First-principles data

rVV10 gives C2N2S3 (space group Pnma) (at 8 GPa) a volume of 14.6 Å³ per atom. As measured, C2N2S3 (Pnma) at ambient pressure has a volume of 20.20 Å³/atom (diffraction). DFT (PBEsol) predicts that Ag8In2Sb (space group C2/m) has a density of states within about 0.4 eV of the Fermi level of 0.268 states/eV per atom. DFT-LDA predicts that GeSi3 (space group P-4m2) has a theoretical smallest direct gap of 0.540 eV. HSE06 hybrid DFT predicts that TiTa2Mo (space group Immm) (remark: doubtful: it includes the strain energy of another functional's geometry) has an energy of formation of -0.07 eV per atom. r2SCAN meta-GGA gives PbHgS2 (space group P4/mmm) a volume of 24.7 Å³ per atom. HSE06 hybrid DFT gives an ultrathin sheet of Cd4Se3Te (remark: doubtful: the gap is so narrow that the bands may be inverted) a mean electron mass of 0.35 electron masses. DFT (PBEsol) predicts that In5AlSb6 (space group Pm) has an energy of formation of -0.07 eV per atom. PET-OMat-S (machine-learned potential) predicts that Pb2SnSTe2 (space group I4/mmm) (at 4.5 GPa) has a volume of 29.5 Å³ per atom. DFT (PBEsol) predicts that Mn3FeCo2Ni6 (space group Pmm2) (+1% biaxial strain in the (001) plane) has a density of states within about 0.4 eV of the Fermi level of 1.247 states/eV per atom, a spin polarisation near the Fermi level of 14.08 %, a largest spin moment on one atom of 2.788 μB, an energy relative to the unstrained cell of 2.974 meV/atom and a mean in-plane stress, positive in tension of 4.346 GPa. WC gives perovskite KNiF3 (space group Pm-3m) (+0.75% biaxial strain in the (001) plane) a theoretical band gap of 1.32 eV. Experimentally, unstrained KNiF3 (cubic perovskite, Pm-3m) has a band gap of 6.2 eV (approximate value). rVV10 predicts that C50H48N6Se2 (space group P-1) has a volume of 9.8 Å³ per atom. r2SCAN+D3(BJ) predicts that Hf4SnS7Se3 (space group P3m1) has a volume of 23.3 Å³ per atom.